DFT results

UGa (Cmmm), started as Cmmm | hybrid DFT (HSE06) (remark: doubtful) | largest on-site spin moment 2.258 μB
RuPd5 (C2/m) | SOGGA | volume 14.1 Å³/atom
La4RhZn3 (Pmm2) | HSEsol | average DOS within approximately ±0.2 eV of the Fermi level 0.688 states/eV per atom
MnWP2 (P63/mmc) | DFT (r2SCAN) (remark: doubtful) | spin polarization near the Fermi level -34.93 % | VRH shear modulus G 119.2 GPa | isotropic Young's modulus in the Voigt–Reuss–Hill (VRH) scheme 285.1 GPa | single-crystal elastic constant C11 264.2 GPa | single-crystal elastic constant C12 61.10 GPa | single-crystal elastic constant C13 118.0 GPa
Co3Ni (No. 187), -0.5% equibiaxial strain in (0001) | rSCAN | average DOS within approximately ±0.2 eV of the Fermi level 0.759 states/eV per atom | mean magnitude of the group velocity on the Fermi surface 3.755 10⁵ m/s | spin polarization near the Fermi level -66.67 % | largest on-site spin moment 1.804 μB | strain energy Es 0.910 meV atom⁻¹ | mean in-plane normal stress in the tension-positive convention -2.682 GPa
GeZr3O8 (P-4m2) | MACE-MPA-0 (machine-learned potential) | volume 11.5 Å³/atom; vs measured: GeZr3O8 (I-42m): volume 10.91 Å³/atom (diffraction)
PbMgSeTe (Pmn21) | DFT (PBEsol) | incompressibility 37 GPa
Cd3Pb3Se2Te4 (No. 8) | hybrid DFT (HSE06) | calculated direct band gap 1.704 eV
ZrCo2NiSi5 (No. 156) | OFR2 (remark: doubtful: it includes the strain energy of another functional's geometry) | ΔEf -0.48 eV per atom
Fe9Co2Pt (P4/mmm) | EAM (force field) (remark: without LO-TO splitting) | highest phonon wavenumber at q = 0 (without LO–TO splitting) 323 cm^-1
BaCaMg4As4 (Cmme) | DFT (r2SCAN) | volume 24.6 Å³/atom
PbCdSn2Se4 (No. 3) | DFT (r2SCAN) (remark: doubtful: it includes the strain energy of another functional's geometry) | energy relative to the ordered I4/mmm structure 3.123 meV atom⁻¹